DFT results

| Formula | Space group | Theory | Remark | Cell volume per atom [A^3/atom] | expt. |
|---|---|---|---|---|---|
| ordered Sn₀.₅Ge₀.₅S₀.₅Se₀.₅ | No. 160 | r2SCAN meta-GGA | - | 24.7 | - |
| rocksalt lithium chloride | - | PET-MAD-S 1.6+D3(BJ) (machine-learned potential) | - | 16.3 | volume = 17.00 Å³/atom (diffraction) |
| HgMg₅SSe₂Te₃ | No. 8 | DFT (PBEsol) | - | 29.2 | - |
| ZnInAl3 | P-1 | MACE-MPA-0 (machine-learned potential) | - | 18.7 | - |
| MgPbSSe | No. 8 | PET-OMat-S (machine-learned potential) | - | 23.8 | - |
| SiGeO4 | Cmmm | DFT (PBE) | - | 8.9 | - |
| silver beryllium phosphide (AgBeP) | No. 129 | DFT (PBE) | - | 14.7 | - |
| scandium gallium oxide (ScGaO₃) | No. 161 | MACE-MPA-0+D3(BJ) (machine-learned potential) | - | 10.7 | - |
| LiBiO3 | R-3c | r2SCAN meta-GGA | - | 11.9 | - |
| rubidium manganese mercury fluoride (Rb₂MnHgF₆) | No. 225 | PBEsol+U | doubtful | 16.7 | - |
| Pd2Si | P-62m | DFT (PBEsol) | - | 13.9 | volume = 13.94 Å³/atom (diffraction) |
| Br₂ClMg₆P₃ | No. 155 | PET-OMAD-S+D3(BJ) (machine-learned potential) | - | 22.7 | - |
| MgSe₄Y₂ spinel | - | PET-OMAD-S (machine-learned potential) | - | 27.4 | - |
| ferroelectric LN | No. 161 | r2SCAN meta-GGA | - | 10.6 | volume = 10.61 Å³/atom (293 K, diffraction) |
| InAlAsSb | P3m1 | MACE-MPA-0 (machine-learned potential) | - | 29.7 | - |
| BiSbTe₃ | No. 160 | PBE+rVV10L | - | 33.7 | - |
| hafnium zirconium tungsten nitride (HfZrWN₃) | No. 44 | PET-OMat-S (machine-learned potential) | - | 11.3 | - |
| Ni-Cu compound NiCu₂ | No. 139 | MEAM (force field) | - | 11.5 | - |
| gallium scandium aluminum nitride (Ga₄ScAlN₆) | No. 8 | r2SCAN+D3(BJ) | - | 11.6 | - |
| Ga2AlSb3 | P3m1 | DFT (PBE) | - | 30.1 | - |
| MgSe₃Sn₄Te₂ | No. 8 | DFT (PBE) | - | 28.9 | - |
| yttrium scandium aluminum nitride (YScAl₄N₆) | No. 6 | DFT (PBE) | - | 10.8 | - |
| hafnium tin oxide (HfSnO₄) | No. 65 | SevenNet-0 (machine-learned potential) | - | 12.7 | - |
| HfTiS6 | Pm | PBE+D3(BJ) | - | 18.9 | - |
| hafnium nickel platinum germanide (Hf₂NiPtGe₂) | No. 115 | DFT (PBEsol) | - | 17.6 | - |
| TiVMo2O8 | P-1 | CHGNet 0.3.0 (machine-learned potential) | doubtful: it relaxed to a cell whose proportions differ from the given one's by over 8% | 11.4 | - |
| ordered Sn₀.₂₅Si₀.₇₅C | No. 215 | DFT (PBE) | - | 11.8 | - |
| spinel GeNi₂O₄ | - | PET-OMat-S (machine-learned potential) | - | 10.3 | - |
| CaZrS₃ (calcium zirconium sulfide) | No. 155 | WC | - | 23.2 | - |
| Ag (elemental silver) | No. 166 | PET-OMat-S (machine-learned potential) | - | 17.8 | Ag (Fm-3m): volume = 17.06 Å³/atom (diffraction) |
| hcp Al | P63/mmc | EAM (force field) | - | 17.1 | Al (Fm-3m): volume = 16.41 Å³/atom (diffraction) |
| pyrite-type palladium diselenide | - | DFT (PBE) | - | 20.5 | PdSe2 (Pbca): volume = 21.20 Å³/atom (diffraction) |